| Crystal | Symmetry | experimental value | Functional | Log moment slope with log volume | Hydrostatic bulk modulus [GPa] |
|---|---|---|---|---|---|
| SrTi2Bi2O | P4/mmm, #123 | - | DFT (r2SCAN) | 1.89 | 65.6 |
| La10ZnSi5 | Fmm2, #42 | - | DFT (r2SCAN) | 2.44 | 50.1 |
| MgInCr4Se8 | F-43m, #216 | - | DFT (r2SCAN) | 0.46 | 66.8 |
| La2RuPt3P4 | P-4m2 | - | DFT (r2SCAN) | 4.77 | 153 |
| TiMoN2 | P4/mmm, #123 | - | DFT (r2SCAN) | 5.42 | 290 |
| MnAl2(PO4)2(OH)2·8H2O | P-1 | - | r2SCAN+U | 0.00 | 56.5 |
| V2Cu3Sb4 | P63/mmc | - | DFT (r2SCAN) | 3.51 | 96.9 |
| Sr3LaTi4O12 | Amm2, #38 | - | r2SCAN+U | 0.66 | 188 |
| Ti5Si3 | I4/mcm, #140 | Ti5Si3 (P63/mcm): bulk modulus 140 GPa (single crystal, Hill average of elastic constants measured by resonance) | DFT (r2SCAN) | 3.09 | 139 |
| Sc3MgIn2 | C2/m | - | DFT (r2SCAN) | 2.08 | 66.3 |
| Fe5Ga3Ge2 | Cmcm, #63 | - | DFT (r2SCAN) | 0.86 | 122 |
| Fe4NiPt3 | C2/m | - | DFT (r2SCAN) | 0.43 | 209 |
| Sc6RhSe2 | P-62m, #189 | - | DFT (r2SCAN) | 1.64 | 82.2 |
| inverse Heusler Mn2CoSi | - | - | DFT (r2SCAN) | 2.06 | 165 |
| VFe14Ga | Cmmm, #65 | - | DFT (r2SCAN) | 0.69 | 166 |
| BiMnCr2O8 | Cmmm | - | r2SCAN+U | 0.59 | 209 |